Computed values

At the RPBE level, LiSn2As2 (#166) shows a formation energy of -0.21 eV/atom.

According to PBE0, Heusler Rh2CuSn (Fm-3m) has a formation energy of -0.57 eV/atom.

According to DFT-HSE06, Tl4Ta2S11 (P-1) has a formation energy of -0.65 eV/atom.

According to DFT-PBEsol, TbB2 (#191) has a formation energy of -0.58 eV/atom.

At the r2SCAN0 level, RbBiGeS4 (#14) shows a formation energy of -0.77 eV/atom.

According to MS2, K3Ta2AsS11 (#9) has a formation energy of -0.91 eV/atom.

According to DFT-PBEsol, Er2CdS4 spinel has a formation energy of -1.70 eV/atom.

At the r2SCAN0 level, NiSO4 (#63) shows a formation energy of -1.72 eV/atom. In experiments on it, the formation enthalpy is -1.508 eV/atom (powder, 298.15 K, calorimetry).

According to r2SCAN+rVV10, spinel ZnCr2S4 (#227) has a formation energy of -1.08 eV/atom.

According to DFT-PBEsol, spinel CoCr2O4 (Fd-3m) has a formation energy of -1.65 eV/atom. In the lab, CoCr2O4 (Fd-3m) shows a formation enthalpy of -1438 kJ/mol (298 K).

According to HSE06+D3, NbSe3 (#11) has a formation energy of -0.81 eV/atom.

At the DFT (LDA) level, Th7Rh3 (#186) shows a formation energy of -0.54 eV/atom. In experiments on Th7Rh3 (P63mc), the formation enthalpy is -757.3 kJ/mol (hexagonal, 298 K).

According to MS2, hexagonal Ti5Si3 has a formation energy of -0.74 eV/atom. Experimentally, Ti5Si3 (P63/mcm) has a formation enthalpy of -577.8 kJ/mol (hexagonal).

According to optB88-vdW, hexagonal WC (#187) has a formation energy of -0.19 eV/atom. In the lab, WC (P-6m2) shows a formation enthalpy of -9.67 kcal/mol (α, 298.15 K).

According to optB88-vdW, As2O5 (#19) has a formation energy of -1.18 eV/atom. Experiment gives it a formation enthalpy of -924.9 kJ/mol (orthorhombic, 298.15 K).

According to DFT-PBEsol, monoclinic Sm2O3 has a formation energy of -3.48 eV/atom. Experimentally, it has a formation enthalpy of -3.7631 eV/atom (B-type monoclinic).

At the SCAN level, monoclinic CuF2 (P21/c) shows a formation energy of -1.88 eV/atom. As measured, it has a formation enthalpy of -542.7 kJ/mol (298 K).

According to BLYP, Cs2Ba3(P2O7)2 (#19) has a formation energy of -2.66 eV/atom.

At the DFT-PBEsol level, chalcostibite CuSbS2 shows a formation energy of -0.29 eV/atom. In the lab, CuSbS2 (Pnma) shows a formation enthalpy of -0.3288 eV/atom (powder, 298 K, EMF with a Cu+ solid electrolyte).

According to BLYP, Cs5P5Se12 (#81) has a formation energy of -0.62 eV/atom.

According to revPBE+D3, chiolite (Na5Al3F14) has a formation energy of -3.20 eV/atom. When Na5Al3F14 (P4/mnc) is measured, the formation enthalpy is -7581.4 kJ/mol (chiolite, single crystal, 298.15 K, solid-electrolyte emf).

According to rev-vdW-DF2, GdIn3 (#221) has a formation energy of -0.47 eV/atom.

At the r2SCAN0 level, M'-YTaO4 (#13) shows a formation energy of -3.62 eV/atom. In experiments on it, the formation enthalpy is -2067 kJ/mol, or -3.571 eV/atom (M' monoclinic, powder, 298 K, oxide melt solution calorimetry with literature oxide enthalpies).

At the HSE06+D3 level, Hg3AsS4Br (#186) shows a formation energy of -0.29 eV/atom.

At the DFT-PBEsol level, hexagonal CuSe shows a formation energy of -0.10 eV/atom. In experiments on it, the formation enthalpy is -39.5 kJ/mol (298 K).

According to DFT-PBE, D022 VNi3 (I4/mmm) has a formation energy of -0.25 eV/atom.

At the HSE06+D3 level, Cs2Hg3S4 (#72) shows a formation energy of -0.75 eV/atom.

According to DFT-PBE, zinc-blende BeSe (#216) has a formation energy of -0.80 eV/atom.

According to RPBE, CrC6O6 (#62) (remark: it relaxed far from the starting structure) has a formation energy of -0.79 eV/atom.

According to MS2, Ba4Ru3O10 (#64) has a formation energy of -2.07 eV/atom.

At the vdW-DF-cx level, CdI2-type ZrSe2 shows a formation energy of -1.36 eV/atom.

At the SCAN level, CrB-type NbB shows a formation energy of -0.80 eV/atom.